DFT results

Hf2 K1 Nb2 O12 Sr3 (No. 115)
functional: r2SCAN meta-GGA
average volume per atom: 13.5 A^3/atom

Na1 P1 Zn1 (No. 129)
functional: r2SCAN meta-GGA
average volume per atom: 18.6 A^3/atom

Ge1 Ir1 P1 (No. 31)
functional: HSE06 hybrid DFT
average volume per atom: 15.7 A^3/atom

B2 Co2 Y1 (No. 139)
functional: r2SCAN meta-GGA
average volume per atom: 11.8 A^3/atom
measured: volume = 11.84 Å³/atom (diffraction)

NaMg2AlSe4 (Pmn21)
functional: r2SCAN meta-GGA
average volume per atom: 26.5 A^3/atom

Al1 As1 Ge2 Si2 (No. 156)
functional: r2SCAN+rVV10
average volume per atom: 21.7 A^3/atom

hieratite (K<sub>2</sub>SiF<sub>6</sub>)
functional: r2SCAN meta-GGA
average volume per atom: 14.4 A^3/atom
measured: volume = 14.99 Å³/atom (diffraction)

Pb2TiGeO6 (Fm-3m)
functional: HSE06 hybrid DFT
average volume per atom: 11.6 A^3/atom

Cs3 In1 Sb2 (No. 71)
functional: r2SCAN+rVV10
average volume per atom: 51.6 A^3/atom

Cl1 Na6 O5 P1 (No. 216)
functional: r2SCAN+rVV10
average volume per atom: 15.5 A^3/atom

O9 Ta2 Zn4 (No. 165)
functional: r2SCAN meta-GGA
average volume per atom: 10.9 A^3/atom

Bi2 Rh2 Sr1 (No. 11)
functional: r2SCAN meta-GGA
average volume per atom: 24.2 A^3/atom

L10-ordered MnIr
functional: r2SCAN meta-GGA
average volume per atom: 13.6 A^3/atom
measured: volume = 13.53 Å³/atom (diffraction)

Be1 O4 V2 (No. 14)
functional: r2SCAN+U
average volume per atom: 9.4 A^3/atom

Ge2 Te3 (No. 166)
functional: r2SCAN+rVV10
average volume per atom: 27.6 A^3/atom

Ni1 O2 Pt1 (No. 166)
functional: r2SCAN+U
average volume per atom: 10.8 A^3/atom